formula	symmetry	system	experiment	theory	remark	result
orthorhombic Li5PS4Cl2	Amm2, orthorhombic	+0.75% axial strain in the [010] direction	-	rev-vdW-DF2	-	atomic volume 18.6 A^3/atom
tetragonal Bi2O2Se	I4/mmm, tetragonal	-	a = 3.88, c = 12.16 Å (tetragonal layered)	DFT-PBE	-	cell parameter a 3.927 Å; cell parameter along the c axis 12.40 Å; crystal density 9.186 g/cm3; average nearest-neighbor distance 2.538 Å
monoclinic SnSi3O8	C2/m, monoclinic	-	-	PBE+D3(BJ)	-	orientationally averaged effective hole mass (harmonic average) 1.332 m₀
hexagonal Mo2NbN3	P-6, hexagonal	+0.75% axial strain in the [0001] direction	-	DFT-PBEsol	-	DOS within ~0.2 eV of E_F 0.780 states/eV per atom; elastic strain energy 0.744 meV per atom; uniaxial stress (tension positive) 3.367 GPa
Mg2CdCaSe4	Cm	-	-	PBE+D3	-	effective mass of electrons 0.19 m₀
tetragonal Fe2Co3Pt3	P-4m2, tetragonal	-	-	AM05	-	DOS within ~0.2 eV of E_F 0.875 states/eV per atom; spin polarization P close to the Fermi level -42.60 %; maximum atom-resolved spin moment 2.918 μB
tetragonal Pb2HfTiO6	I4/m, tetragonal	under biaxial strain of +1.6% in the (001) plane, other dimensions fixed	-	DFT-PBE	-	elastic strain energy 7.655 meV per atom; average in-plane stress (σ_xx + σ_yy)/2 (tensile > 0) 5.542 GPa
orthorhombic In3PAsSb	Imm2, orthorhombic	-	-	PET-OMAD-S+D3(BJ) (machine-learned potential)	without LO-TO splitting	highest Γ-point phonon frequency 302 1/cm
CrNbTe4	P2/m	-	-	DFT (LDA)	-	DOS within ~0.2 eV of E_F 0.524 states/eV per atom; spin polarization P close to the Fermi level -3.75 %; maximum atom-resolved spin moment 2.430 μB
orthorhombic Ba3Ti2SnO9	Cmmm, orthorhombic	under biaxial strain of +1% in the (001) plane	-	DFT-PBE	doubtful	effective mass of electrons 1.56 m₀
O3-NaScO2	-	-	-	DFT-PBE	without LO-TO splitting	highest Γ-point phonon frequency 518 1/cm
β-Ge3N4	P6_3/m, hexagonal	under biaxial strain of +2.4% in the (0001) plane, other dimensions fixed	-	WC	-	effective mass of electrons 0.20 m₀
HfSiGe2	P-4m2	-	-	DFT (LDA)	-	atomic volume 23.7 A^3/atom
LiCaTl2	F-43m	-	-	TPSS	-	DOS within ~0.2 eV of E_F 0.567 states/eV per atom; Fermi velocity averaged over the Fermi surface 6.081 10⁵ m/s
monoclinic MgCd3O4	Pm, monoclinic	-	-	HSE06@PBE	-	computed E_g^dir 1.617 eV
monoclinic MgZnO2	Cm, monoclinic	+1.2% axial strain in the [010] direction	-	DFT-PBE	-	orientationally averaged effective hole mass (harmonic average) 0.826 m₀